Computed values

| Compound | Space group | System | Functional | Remark | Result | measured |
|---|---|---|---|---|---|---|
| sinoite (disilicon dinitride oxide) | - | (001) plane strained biaxially by -0.5% | revPBE+D3(BJ) | doubtful | reciprocal of the direction-averaged inverse hole effective mass 1.772 m0 | - |
| monoclinic ordered Cd0.25Zn0.75S0.75Se0.25 | Pm | - | PBEsol | - | reciprocal of the direction-averaged inverse hole effective mass 0.352 m0; modulus of rigidity (Hill average) 26.83 GPa; VRH Young's modulus 71.36 GPa; Poisson's ratio (Hill) 0.330; longitudinal wave velocity of the polycrystalline aggregate 4.735 km/s | - |
| Pb2ZrTiO6 | P4/mmm | - | PBE | - | reciprocal of the direction-averaged inverse hole effective mass 0.419 m0 | - |
| orthorhombic GaB7N8 | Imm2 | - | r2SCAN+D4 | - | reciprocal of the direction-averaged inverse hole effective mass 0.782 m0 | - |
| rhombohedral ordered MgS0.5Se0.5 | R3m | - | PBEsol | - | reciprocal of the direction-averaged inverse hole effective mass 0.565 m0 | - |
| trigonal HfTi2Si3C6 | P31m | - | PBE | - | reciprocal of the direction-averaged inverse hole effective mass 1.077 m0 | - |
| Sr3VMnO8 | R3m | +3% biaxial strain in the (0001) plane | TPSS | - | reciprocal of the direction-averaged inverse hole effective mass 3.836 m0; maximum spin magnetic moment on a single atom 1.553 μ_B | - |
| tetragonal TlGaO2 | P4mm | - | r2SCAN | doubtful | reciprocal of the direction-averaged inverse hole effective mass 1.190 m0 | - |
| monoclinic ordered Mg0.25Zn0.75O | Pm | (010) plane strained biaxially by -0.75% | PBEsol+D3 | - | reciprocal of the direction-averaged inverse hole effective mass 0.661 m0 | - |
| monoclinic ScGa2BN4 | Pm | - | optB88-vdW | - | reciprocal of the direction-averaged inverse hole effective mass 0.462 m0 | - |
| defect chalcopyrite zinc thiogallate | I-4 | (001) plane strained biaxially by -1% | AM05 | - | reciprocal of the direction-averaged inverse hole effective mass 0.450 m0; E_strain 0.957 meV per atom; average of the two in-plane principal stresses (tension taken as positive) -0.702 GPa | - |
| orthorhombic tridymite (SiO2) | C2221 | +2% uniaxial strain along [010] | LDA | doubtful | reciprocal of the direction-averaged inverse hole effective mass 2.323 m0 | - |
| rhombohedral Ga3PO7 | R3m | (0001) plane strained biaxially by +3%, remaining dimensions unchanged | PBE | - | reciprocal of the direction-averaged inverse hole effective mass 3.247 m0 | - |
| tetragonal SiWO5 | I4mm | - | vdW-DF-cx | doubtful | reciprocal of the direction-averaged inverse hole effective mass 1.393 m0 | - |
| tetragonal AlTaO4 (aluminum tantalate) | P-4m2 | at a pressure of 12 GPa | r2SCAN | doubtful | reciprocal of the direction-averaged inverse hole effective mass 1.078 m0 | - |
| monoclinic TlAu3S2 | C2/m | - | PBEsol | - | reciprocal of the direction-averaged inverse hole effective mass 0.967 m0 | - |
| WS2 (tungsten disulfide) | - | 2D form, in-plane strain: +1%, biaxial | PBEsol | doubtful | reciprocal of the direction-averaged inverse hole effective mass 0.396 m0 | - |
| orthorhombic HfGeSi2O8 | Immm | cell parameters taken from HfSnSi2O8 | LAK | - | reciprocal of the direction-averaged inverse hole effective mass 1.638 m0 | - |
| rhombohedral LaYAl2O6 | R32 | - | PBEsol | doubtful | reciprocal of the direction-averaged inverse hole effective mass 0.976 m0 | - |
| rhombohedral Ga5BiAl2O12 | R3 | - | PBEsol | - | reciprocal of the direction-averaged inverse hole effective mass 2.815 m0 | - |
| tetragonal Al5Sb4Bi | I-4m2 | - | PBE | - | reciprocal of the direction-averaged inverse hole effective mass 0.128 m0 | - |
| Ge2SSe | Pmn21 | +1.6% biaxial strain in the (010) plane | rev-vdW-DF2 | - | reciprocal of the direction-averaged inverse hole effective mass 0.396 m0; E_strain 2.996 meV per atom; average of the two in-plane principal stresses (tension taken as positive) 1.399 GPa | - |
| monoclinic GaY2BN4 | Pm | - | PBEsol | doubtful | reciprocal of the direction-averaged inverse hole effective mass 0.681 m0 | - |
| rhombohedral chromium tribromide | - | (0001) plane strained biaxially by -1.5%, remaining dimensions unchanged | rev-vdW-DF2 | - | reciprocal of the direction-averaged inverse hole effective mass 2.817 m0; maximum spin magnetic moment on a single atom 2.893 μ_B; E_strain 3.137 meV per atom; average of the two in-plane principal stresses (tension taken as positive) -1.229 GPa | unstrained CrBr3 (rhombohedral BiI3 type, R-3): ordered moment = 2.83 μB (for Cr, polarized neutron diffraction) |